YScInN3 (Cm) by PBEsol0 => computed min. direct gap 3.001 eV
YInGaN₃ (C2/m), at p = 12 GPa by LAK => computed min. direct gap 2.042 eV
zinc-blende Si₀.₅Ge₀.₅, +1.5% biaxial (001) strain at constant perpendicular cell length by GLLB-SC => computed min. direct gap 1.508 eV
MgLa₂S₄ (Fd3̄m), at p = 4.5 GPa by HSE06@PBE => computed min. direct gap 2.534 eV
Cd2SSe (P-4m2), +1.5% biaxial strain in the (110) plane by HSE06@PBE => computed min. direct gap 1.418 eV
ordered Sc₀.₅Al₀.₅N (R3̄m) by revPBE => computed min. direct gap 2.638 eV
epsilon-indium(II) selenide (P6̄m2) by PBE+D3(BJ) => computed min. direct gap 0.276 eV [experiment: band gap = 1.31 eV (4 K, near-band-edge photoluminescence peak)]
ordered In₀.₅Ga₀.₅N (P4̄m2), ε_[100] = +1%, uniaxial by HSE06@PBE => computed min. direct gap 1.108 eV [experiment: In0.5Ga0.5N (alloy, wurtzite, P63mc): band gap = 1.75 eV (film, 295 K, optical absorption)]
WSSe, nanosheet, both in-plane lattice constants changed by +1% by r²SCAN+SOC => computed min. direct gap 1.410 eV
yttrium monoaluminate (YAlO₃) (R3̄c), under biaxial strain of +2.25% in the (0001) plane by GW (G₀W₀@PBE) => computed min. direct gap 6.724 eV
In3AlSbP3 (Pmm2) by MS2 => computed min. direct gap 0.793 eV
stishovite (silicon(IV) oxide) (P4₂/mnm) by PBEsol => computed min. direct gap 5.166 eV [experiment: optical gap = 8.75 eV (single crystal, 290 K, optical absorption threshold)]
ordered Ge₀.₂₅Si₀.₇₅O₂ (C2/m) by GW (G₀W₀@PBE) => computed min. direct gap 6.407 eV
trisilicon tetranitride (Si₃N₄) (I4̄3d), keeping the Ge₃N₄ lattice by PBE0@PBE => computed min. direct gap 4.716 eV [experiment: unstrained Si3N4 (c (cubic), Fd-3m): band gap = 4.8 eV]
vacancy-ordered double perovskite cesium hexaiodohafnate, under biaxial strain of +2% in the (110) plane by PBEsol => computed min. direct gap 2.046 eV
ZrSeTe, nanosheet by HSE06 => computed min. direct gap 1.240 eV